Pt4Ni3PdSi8 [Pm] by AM05 (remark: doubtful: it includes the strain energy of another functional's geometry) -> enthalpy of mixing ΔH_mix from the Pm end members PtNiSi2 and PtPdSi2 -4.530 meV atom⁻¹
fcc Ti, (111) surface, 4.7-Å-thick slab by DFT (PBE) -> average distance from each atom to its closest neighbor 2.671 angstrom, height difference between the highest and lowest nuclei in the film 2.079 angstrom, closest atom–atom distance 2.671 angstrom
GeSc2SeTe3 [Imm2], (010) surface, 5.8-Å-thick slab by DFT (r2SCAN) -> theoretical smallest direct gap 1.201 eV
cubic Laves phase CaPt2, In_{Pt}, 1 in every 16 substituted by r²SCAN+rVV10 -> DOS within ~0.4 eV of EF 0.512 states/eV per atom
TaFe3 [Fm-3m] by DFT (PBE) -> ρ 11.30 g cm⁻³, average distance from each atom to its closest neighbor 2.552 angstrom, a 5.894 angstrom, average bond length from Ta to its 8 closest atoms 2.552 angstrom, average bond length from Fe to its 8 closest atoms 2.552 angstrom
SiCO4 [C2221], (110) surface, 4.5-Å-thick slab by PBE+D3 -> ionization potential 8.56 eV
MgZn2O3 [R3] by PBE+D3(BJ) -> theoretical energy gap 1.45 eV; vs experiment: MgZn2O3 (alloy, P63mc): band gap 3.99 eV (film, optical transmission)
Zr2PtCu [P4/mmm], (110) surface, 7.0-Å-thick slab by DFT (PBEsol) -> DOS within ~0.2 eV of EF 1.223 states/eV per atom
TiMoAl6 [C2/m], V substituting for Mo, 1 in 6 by DFT (PBEsol) -> DOS within ~0.4 eV of EF 0.309 states/eV per atom
Al4MgZnO8 [F-43m] by r²SCAN+D3(BJ) -> theoretical energy gap 5.01 eV
Nb5Ge3 [Fmmm] by DFT (LDA) -> a 9.331 angstrom, b lattice parameter 9.331 angstrom, unit-cell parameter c 11.85 angstrom
InAlAsSb [P3m1], (11-20) surface, 6.5-Å-thick slab by hybrid DFT (HSE06) -> EA 4.22 eV